First-principles data

Cd1 Sn2 Te4 Zn1 (#156) / sX-LDA / computed energy gap: 0.29 eV
Li1 Na1 Ra1 Se4 Sn1 (#82) / DFT-PBEsol / computed energy gap: 1.86 eV
Au1 C2 Cr4 Ge1 (#187) / PBEsol+SOC / computed energy gap: 0.00 eV
Cr1 Ge1 Ni1 (#194) / mBEEF (remark: not the ground state) / computed energy gap: 0.00 eV
Ge2 Ru1 (#64) / DFT-r2SCAN / computed energy gap: 0.00 eV
arsenopyrite-type rhodium diantimonide / DFT-HSE06 (remark: doubtful: the gap is so narrow that the bands may be crossed or inverted) / computed energy gap: 0.13 eV
Bi1 La1 S1 (#129) / vdW-DF-cx / computed energy gap: 0.00 eV
Pb5Se3Te2 (C2/m), at 1.5 GPa / DFT-HSE06 / computed energy gap: 0.84 eV
carbon (C) (#12), -1% uniaxial strain along [100] / DFT-HSE06 / computed energy gap: 4.73 eV; vs observed: unstrained C (diamond, Fd-3m): band gap 5.5 eV (300 K)
InGaO3 (C2/c) / r2SCANh / computed energy gap: 2.98 eV; vs observed: InGaO3 (β-Ga2O3 type, C2/m): band gap 3.3 eV (approximate)
As3 Mn4 Ru8 Sb1 (#221), -2.25% uniaxial strain along [001] / BEEF-vdW / computed energy gap: 0.00 eV
Cd1 Cu2 S4 Si1 (#31), at 2.5 GPa / PBEsol+D3(BJ) / computed energy gap: 1.07 eV; vs observed: Cd1 Cu2 S4 Si1 (Pmn21) at ambient pressure: band gap 2.52 eV (powder, UV/Vis/NIR diffuse reflectance)
lithium thioantimonite (Li$_3$SbS$_3$) (#148), -2% biaxial strain in the (0001) plane / DFT-HSE06 / computed energy gap: 2.59 eV
C$_5$H$_{13}$N$_3$O$_3$ (#2), +2% biaxial strain in the (001) plane / HSE06+D3(BJ) / computed energy gap: 5.73 eV
Mg1 N1 O1 Sc1 (#57) / DFT-HSE06 / computed energy gap: 2.73 eV
Hg2 Mg1 Se4 Zn1 (#5) / DFT-PBEsol / computed energy gap: 0.36 eV
Cd5 Cr1 Ni2 O8 (#123) / DFT-HSE06 / computed energy gap: 0.00 eV
C3H9ClSi (P21/m), at 4 GPa / DD-r2SCANH / computed energy gap: 9.56 eV
Se3 Sn2 Te1 (#160) / DFT-HSE06 / computed energy gap: 0.00 eV
Al1 Au2 In1 S1 Se3 (#1) / PBE0 / computed energy gap: 3.12 eV
Li2 Pt1 Y3 (#164) / DFT-r2SCAN / computed energy gap: 0.00 eV
indium(I) selenide (In$_2$Se) (#194) / DFT-HSE06 / computed energy gap: 0.00 eV
ZrS2 (R-3m) / DFT-HSE06 / computed energy gap: 1.53 eV; vs observed: ZrS2 (1T, P-3m1): band gap 1.68 eV
Sc3AlN4 (P2/m) / DFT-HSE06 / computed energy gap: 1.27 eV
As2 Ga2 In1 P1 (#156), +3% biaxial strain in the (0001) plane / DFT-HSE06 / computed energy gap: 0.78 eV
As1 Cr1 Pt6 (#123) / PBEsol+DMFT / computed energy gap: 0.00 eV
Ge2 La3 Pt2 (#71) / r2SCAN+rVV10 / computed energy gap: 0.00 eV
Cu1 Ni2 Sb1 (#123) / DFT-HSE06 / computed energy gap: 0.00 eV
Au2 Gd1 Si2 (#129) / HISS / computed energy gap: 0.00 eV
BaCa2ZnSi2O8 (P-3m1) / DFT-HSE06 / computed energy gap: 6.36 eV
C$_4$H$_{12}$Si (#62), at 4 GPa / DFT (LDA) / computed energy gap: 6.14 eV
As1 Mg1 P1 Sn1 (#24) / TPSS / computed energy gap: 1.00 eV